DFT results

TlGe2IBr4 in I4/mcm by r2SCAN+rVV10, averaged at 300 K => average hole effective mass 1.36 m_e
trigonal MnZrNaH6 in P3m1 by DFT-r2SCAN => density 3.49 g/cm3, energy relative to competing phases 153 meV/atom, E_coh 2.91 eV/atom
β-Na3PS4 by DFT-r2SCAN (remark: without LO-TO splitting) => ω_max(Γ) 523 cm^-1 [experiment: Na3PS4 (P-421c): highest zone-centre phonon 570 cm⁻¹ (powder, 100 K, Raman)]
hexagonal Nb3Hg4S6 in P-62m by DFT-r2SCAN => ΔEf -0.87 eV/atom
tetragonal Pd2LaSiP in I4mm by DFT-r2SCAN => r2SCAN resistivity of a square wire of width 8 nm at 300 K 25.8 micro-ohm cm
orthorhombic KAsSe2 in Ama2 by DFT-r2SCAN => density 3.23 g/cm3, energy relative to competing phases 24 meV/atom, E_coh 2.90 eV/atom
orthorhombic BeHCl in P212121 by DFT-r2SCAN => energy relative to competing phases 17 meV/atom
CsHfF5 in P4/mmm by DFT-r2SCAN => magnetic moment per atom 0.00 μB per atom